DFT results

Al$_{2}$NP [R3m], (11$\bar{2}$0) surface plane, thickness t = 6.9 Å by HSE06+D3(BJ) -> computed direct band gap 2.228 eV
CdCu$_{2}$GeTe$_{4}$ [C2], neutral Te-site vacancy (site 1 of 2), 32-atom simulation cell, +0.75% equibiaxial strain parallel to (110) by DFT-PBE -> computed maximum gap around the Fermi energy 0.381 eV, computed energy of the lowest unoccupied state relative to the highest occupied state 0.000 eV
SnRh$_{2}$Ir [I4/mmm], (100) surface plane, thickness t = 4.0 Å by DFT-r2SCAN -> WF 4.61 eV
Sn$_{3}$GeSi$_{2}$ [P3m1], neutral Ge on the Sn site (next to 3 Si and 1 Sn), 24-atom host supercell, chemical potentials taken from the elemental phases by SevenNet-0 (machine-learned potential) -> formation enthalpy -0.15 eV
Pd [Fm-3m], (110) surface, 9.8 Å film by DFT-PBEsol -> WF 5.02 eV [measured: work function = 5.07 eV ((110) face, from a review of measurements)]
Mo$_{3}$S$_{4}$Se$_{2}$, neutral S-site vacancy (site 2 of 4) in a sheet, cell size N$_{atoms}$ = 27 by HSE06@PBE -> E$_{vac}$ − E$_{CBM}$ 4.11 eV
ordered Na$_{0.75}$Li$_{0.25}$C [Pmm2] by DFT-PBE (remark: doubtful) -> hole effective mass m$_{h}$* harmonically averaged over directions 2.101 m₀
A15 niobium-tin, neutral Nb-site vacancy, Sn-rich environment, 32 atoms per supercell by DFT-r2SCAN (remark: doubtful: it includes the strain energy of another functional's geometry) -> formation enthalpy 1.54 eV
B$_{4}$N$_{3}$P [R$\bar{3}$m], two-dimensional structure, 2L by PET-MAD-S 1.6+D3(BJ) (machine-learned potential) -> cleavage energy E$_{cl}$ 0.35 J m⁻²
wurtzite zinc oxide by DFT-PBE -> E$_{f}$ -1.42 eV per atom [measured: formation enthalpy = -350 kJ/mol (wurtzite, 300 K)]
Sn$_{5}$SiGe$_{6}$ [P31m] by DFT-PBE -> average volume per atom 28.4 Å^3/atom
W2MoGe2Si4 [Fmm2], (100) surface, 6.9 Å film by r2SCAN+SOC -> density of states N(E) averaged over approximately E$_{F}$ ± 0.2 eV 0.641 states/eV per atom
ZnMgSi$_{2}$P$_{3}$N [P1] by SevenNet-l3i5 (machine-learned potential) -> E$_{f}$ -0.43 eV per atom
ordered ZnSe$_{0.8}$Te$_{0.2}$ [I$\bar{4}$m2], (100) surface plane, thickness t = 8.1 Å by DFT-PBEsol -> specific surface energy 0.38 J m⁻²
C54 titanium digermanide, (100) surface plane, thickness t = 8.7 Å by WC -> computed VBM–CBM gap 0.00 eV [measured: bulk TiGe2 (Fddd): band gap = 0 eV (metallic, no gap)]
BaPd2PSb [Cm] by DFT-PBEsol -> lattice parameter a 6.117 Å, b-axis lattice constant 6.134 Å, cell parameter along the c axis 6.011 Å, crystallographic density D$_{x}$ 7.405 g/cc, average nearest-neighbor distance 2.678 Å, avg. distance from Sb to its 5 NNs 2.716 Å